Simulation summary

[r²SCAN] YAlO in P4/nmm: absolute reflectance anisotropy between polarizations at 633 nm = 65 points, CIELAB a* − b* = -2.0
[Boltzmann equation in PET-MAD, on a structure that the potential relaxed and DFT didn't] ThZr2GeO8 in P-421c, temperature: 300: mean lattice thermal conductivity κL at 300 K (BTE, machine learning potential) = 3.94 W/(m·K), MLIP-BTE lattice thermal conductivity κL in the best-conducting direction at 300 K = 4.79 W/(m·K), min. principal κL (300 K, BTE, MLIP) = 2.22 W/(m·K), ratio of maximum to minimum directional lattice thermal conductivity at 300 K from the Boltzmann transport equation with a machine learning interatomic potential = 2.16, MLIP-BTE average κ_lat at 300 K with no isotope scattering = 3.95 W/(m·K), average phonon linewidth as a percentage of frequency at 300 K from a BTE calculation with a machine learning potential (MLP) = 1.84 %
[r²SCAN] YSc3B8 in P6/mmm: E_f = -0.8 eV/atom
[HSE] AsGaGeLaO2YZn in R3m: minimum vertical separation between the two lowest conduction bands near the CBM (HSE06, up to 5 eV) = 0.60 eV, HSE06-calculated limited DOS effective mass of electrons = 1.36 m_0
[r2SCAN, from the optical spectrum] Ba8Bi6O21 in P-1: free-carrier plasma energy = 1.11 eV
[r²SCAN] L12 Pt3Ti in Pm-3m: average volume per atom = 15 Å³ per atom; vs experiment: volume 14.80 Å³/atom (diffraction)
[an optimally tuned hybrid (PBE-based)] O9Sc2Si3 in P-1: computed band gap indirectness (E_dir − Eg) from the optimally tuned hybrid = 0.17 eV, optimally tuned short-range exact-exchange fraction = 32.1 %, spread Ω of the Wannier function used in the optimal tuning = 0.88 Å²
[r²SCAN] KZnAl2P3 in Ama2: E_f = -0.6 eV/atom
[r²SCAN] Sr18NiTi8O36 in C2/m: mass density = 5.08 g/cc, ΔE vs. competing phases = 0 meV per atom, atomization energy per atom = 6.03 eV/atom
[r2SCAN+U] Cs5NiO4 in P21/c: average volume per atom = 29 Å³ per atom
[the Bethe-Salpeter equation (on r2SCAN's bands)] Li2MgNb4O8 in R-3m, gap: G0W0: BSE-calculated electron–hole binding energy of the lowest-lying spin-singlet exciton = 0.218 eV, energy difference ΔE between the lowest bright exciton and the lowest singlet state = 0.000 meV, energy spacing from the lowest singlet exciton (S1) to the first nondark one = 0.000 meV, total oscillator strength density of the lowest-lying bright exciton = 1.83 per nm³, oscillator strength f of the lowest-energy bright exciton, maximized over light polarization = 2.7 per nm³
[r²SCAN] Ca4Pb3Tl in Im-3m: energy width of the hyperbolic regime = 0.00 eV, chroma in the L*a*b* color space = 26, lightness L* = 85, CIELAB a* = 2, b* value = 26, lowest of the three principal plasma energies = 6.37 eV
[r²SCAN] As2CdMgZn in I4_1/acd: E_f = -0.4 eV/atom
[r2SCANh] MoN2Zn in P6_3mc: computed Eg (direct) = 2.04 eV, computed energy gap including spin-orbit interaction = 0.54 eV, mass density = 7.55 g/cc, ΔE vs. competing phases = 6 meV per atom
[r²SCAN] Ca4Sn3Tl in P4/mmm: mass density = 5.24 g/cc, ΔE vs. competing phases = 71 meV per atom, atomization energy per atom = 3.15 eV/atom, D(EF) = 0.47 per eV per atom
[strained cells' levels (r2SCAN, without spin-orbit coupling)] Hg3Zn4Se7 in P63, temperature: 900, bands: hse06, carriers: electrons, doping: 19: deformation potential Ξ of the conduction band = 5.3 eV
[r2SCAN, from the optical spectrum] CaIn6La in Fm-3m: free-carrier plasma energy = 5.75 eV
[Boltzmann equation in r2SCAN+U] Na2Ni5CoO12 in P2/m, temperature: 300 (remark: without scattering by spins): Tr(κph)/3 at 300 K from the phonon Boltzmann equation at the r2SCAN+U level = 15.02 W/(m·K), lattice thermal conductivity κl along the lowest-conductivity direction, calculated with r²SCAN+U at 300 K = 1.58 W/(m·K), κL,max/κL,min (r2SCAN+U, 300 K) = 15.4
[r2SCANh] CeN2Ra in Cm: E_f = -1.1 eV/atom
[the Boltzmann equation for a metal (r2SCAN, scaled by Ziman's formula, with PBEsol's spin-orbit correction)] BiIn3Te4 in I4/mmm: Ziman resistivity ρe-ph at T = 77 K = 17.02 uOhm cm
[r2SCAN+U] Co2MgMnO6 in R3: shear modulus of elasticity = 123 GPa, elastic modulus = 307 GPa
[r2SCANh] α-GeTe in R3m: computed electronic band gap = 0.8 eV; vs experiment: band gap 0.6 eV (distorted rock salt)
[r2SCAN+rVV10] LuTe in P-6m2: average volume per atom = 27 Å³ per atom; vs experiment: LuTe (Fm-3m): volume 26.48 Å³/atom (diffraction)
[HSE] β-I2Pt: computed electronic band gap = 2.2 eV
[r²SCAN] WC-type SZr in P-6m2: shear modulus of elasticity = 92 GPa, elastic modulus = 229 GPa
[r2SCAN+rVV10] AuSe2Tl in I-42d: E_f = -0.1 eV/atom
[r²SCAN] HgSb2 (1 0 0) in Pna2_1: E_vac − E_VBM = 4.5 eV
[r²SCAN] Ba2O7Zn5 in Cmc2_1 (remark: without LO-TO splitting): highest phonon wavenumber at q = 0 (without LO–TO splitting) = 697 cm⁻¹
[r2SCAN+rVV10] NbS2 in R-3m, (0001) surface: work function φ = 5.5 eV
[r²SCAN] Sn2Sr in P-3m1: shear modulus of elasticity = 22 GPa, elastic modulus = 55 GPa
[r²SCAN] AlN8Zr6 in Fm-3m: average volume per atom = 12 Å³ per atom
[r2SCAN+rVV10] Al2AsGeNa in P3m1: net spin moment = 0.0 μ_B/atom